1. Co4NiSi10 (No. 71), at 4 GPa: DFT-r2SCAN volume 12.3 Å³/atom
2. Ag2NiAl (No. 156), at 2.5 GPa: EAM (force field) volume 15.3 Å³/atom
3. FeNi2O4 (Fd-3m): DFT-PBEsol (remark: doubtful) volume 9.1 Å³/atom
4. Li2O (Fm-3m), +2.4% biaxial strain in the (110) plane: PBE+D3 volume 8.4 Å³/atom; vs measured: unstrained Li2O (Fm-3m): volume = 8.18 Å³/atom (diffraction)
5. gupeiite (triiron silicide): DFT-PBEsol volume 10.6 Å³/atom; vs measured: volume = 11.24 Å³/atom (diffraction)
6. NaYC2O6 (No. 5), -1.6% uniaxial strain along [100]: DFT-PBE volume 12.4 Å³/atom
7. TaSbO5 (No. 107): DFT-PBE volume 19.1 Å³/atom
8. Cd2HgS3 (P3m1): DFT (LDA) volume 24.5 Å³/atom
9. rocksalt calcium sulphide: DFT-PBEsol volume 22.3 Å³/atom; vs measured: volume = 23.03 Å³/atom (diffraction)
10. CaIn2 (Fd-3m): DFT-PBEsol volume 26.3 Å³/atom
11. rutile-type ruthenium(IV) oxide, +2.4% biaxial strain in the (001) plane: DFT-PBEsol volume 10.6 Å³/atom; vs measured: unstrained RuO2 (P42/mnm): volume = 10.45 Å³/atom (diffraction)
12. epsilon-NbN (P63/mmc): PET-OMAD-S (machine-learned potential) volume 10.6 Å³/atom; vs measured: NbN (Fm-3m): volume = 10.50 Å³/atom (diffraction)
13. B2 cesium bromide: PET-MAD-S 1.6 (machine-learned potential) volume 40.4 Å³/atom
14. TiAgPt2 (No. 123): EAM (force field) volume 15.8 Å³/atom
15. Sc3Al2InN6 (No. 12), -1.5% biaxial strain in the (001) plane: SevenNet-0 (machine-learned potential) volume 10.7 Å³/atom
16. B1 scandium mononitride: vdW-DF-cx volume 11.3 Å³/atom; vs measured: volume = 11.39 Å³/atom (diffraction)
17. wurtzite GaN (P63mc), at 7.5 GPa: DFT-PBE volume 11.3 Å³/atom; vs measured: GaN (P63mc) at ambient pressure: volume = 11.52 Å³/atom (diffraction)
18. anatase TiO2 (I41/amd), at 4 GPa: GFN1-xTB (tight binding) volume 9.8 Å³/atom; vs measured: TiO2 (I41/amd) at ambient pressure: volume = 12.01 Å³/atom (diffraction)
19. Pt4GeSi3 (No. 36): DFT-r2SCAN volume 15.4 Å³/atom
20. In4PAs3 (No. 7): DFT (LDA) volume 26.9 Å³/atom
21. Ni7Hg5B3 (Pmma): DFT-PBE volume 13.3 Å³/atom
22. TiZrC2 (No. 123): PET-MAD-S 1.6 (machine-learned potential) volume 11.8 Å³/atom
23. Zn6S5Se (No. 156): SevenNet-l3i5 (machine-learned potential) volume 20.8 Å³/atom
24. PdAs2 (Pa-3): DFT-PBE volume 18.7 Å³/atom; vs measured: volume = 17.87 Å³/atom (diffraction)